Computed values

## tetragonal PtZn2In (space group I-4m2)
r2SCAN+SOC results
cell volume per atom: 15.9 Å³ per atom

## Rh2CuIn3 (space group Cmmm)
r2SCAN+rVV10 results
cell volume per atom: 16.3 Å³ per atom

## cubic Pd6Ag2B (space group Fm-3m)
PET-MAD-S 1.6 (machine-learned potential) results
cell volume per atom: 14.8 Å³ per atom

## orthorhombic Na2Pd3O4 (space group Immm), under uniaxial strain of -1% in the [001] direction
BLYP results
cell volume per atom: 13.1 Å³ per atom

## AgTaNbMo3 (space group Cmm2)
HSE03 results
cell volume per atom: 16.5 Å³ per atom

## orthorhombic Ti3SnO8 (space group Immm)
HSE results
cell volume per atom: 10.7 Å³ per atom

## AgInTe2 (space group I-42m)
r²SCAN results
cell volume per atom: 35.1 Å³ per atom
experimental value: AgInTe2 (I-42d): volume = 33.02 Å³/atom (diffraction)

## monoclinic Zn3Al (space group C2/m), -1% (010) biaxial strain
r²SCAN results
remark: doubtful: the k-mesh, or the interpolation on it, may be too coarse
cell volume per atom: 14.8 Å³ per atom

## trigonal SiSe2 (space group P3221)
LDA results
cell volume per atom: 23.8 Å³ per atom
experimental value: SiSe2 (Ibam): volume = 28.28 Å³/atom (diffraction)

## PbSn4SeTe4 (space group I4/mmm)
HISS results
cell volume per atom: 31.4 Å³ per atom

## C15 TiCr2
r²SCAN results
cell volume per atom: 13.2 Å³ per atom
experimental value: TiCr2 (P63/mmc): volume = 14.05 Å³/atom (diffraction)

## triclinic ordered Ga2Se0.5S0.5Te2 (space group P1)
vdW-DF-cx results
cell volume per atom: 29.4 Å³ per atom

## trigonal Ni2In3 (space group P-3m1)
PET-OMat-S (machine-learned potential) results
cell volume per atom: 18.2 Å³ per atom
experimental value: volume = 17.65 Å³/atom (diffraction)

## monoclinic ordered Cd0.5Hg0.5Se0.25S0.5Te0.25 (space group Pm), under uniaxial strain of -1% in the [010] direction
SevenNet-l3i5 (machine-learned potential) results
cell volume per atom: 29.8 Å³ per atom

## cubic TaWNbRu (space group F-43m)
GGA-PBEsol results
cell volume per atom: 15.8 Å³ per atom

## orthorhombic TiIrPtCo (space group Pmmm)
GGA-PBEsol results
cell volume per atom: 13.3 Å³ per atom

## monoclinic SrOBr (space group C2/m), at 6 gigapascals
LDA results
cell volume per atom: 18.6 Å³ per atom

## cubic NbSb (space group P213)
optPBE-vdW results
cell volume per atom: 20.6 Å³ per atom

## tetragonal Zr2TaRh (space group P4/mmm)
PET-OMat-S (machine-learned potential) results
cell volume per atom: 19.1 Å³ per atom

## CrB2 (space group P63/mmc)
OFR2 results
cell volume per atom: 7.8 Å³ per atom
experimental value: CrB2 (P6/mmm): volume = 7.82 Å³/atom (diffraction)

## ReVB2 (space group Amm2)
GGA-PBEsol results
cell volume per atom: 9.3 Å³ per atom

## SrMnSn (space group P4/nmm)
r2SCAN+rVV10 results
cell volume per atom: 27.6 Å³ per atom
experimental value: volume = 27.89 Å³/atom (diffraction)

## La6Te4SO (space group C2/m), at 8 GPa
GGA-PBEsol results
cell volume per atom: 25.6 Å³ per atom

## rock-salt InSe (space group Fm-3m), under uniaxial strain of +1% in the [001] direction
LDA results
cell volume per atom: 24.0 Å³ per atom

## tetragonal MgPt2Al (space group P4/mmm)
mBEEF results
cell volume per atom: 14.6 Å³ per atom

## hexagonal Na2LiAs (space group P63/mmc)
PET-MAD-S 1.6+D3(BJ) (machine-learned potential) results
cell volume per atom: 20.8 Å³ per atom

## rhombohedral LaGaO3 (space group R-3c), under uniaxial strain of +2.4% in the [1-100] direction
GGA-PBEsol results
cell volume per atom: 11.8 Å³ per atom
experimental value: unstrained LaGaO3 (R-3c): volume = 11.91 Å³/atom (diffraction)

## monoclinic CdMg2S3 (space group Cc)
GGA-PBEsol results
cell volume per atom: 23.2 Å³ per atom

## CdAt2 (space group P42/nmc)
r2SCAN+D3(BJ) results
cell volume per atom: 44.2 Å³ per atom

## hexagonal CaNi3Al2 (space group P6/mmm), at 4 gigapascals
vdW-DF3-opt1 results
cell volume per atom: 14.2 Å³ per atom

## SrSeO4 (space group I41/amd)
r2SCAN+rVV10 results
cell volume per atom: 15.3 Å³ per atom
experimental value: SrSeO4 (P21/c): volume = 14.52 Å³/atom (diffraction)

## tetragonal HfRuRh2B (space group P4/mmm)
GGA-PBEsol results
cell volume per atom: 13.5 Å³ per atom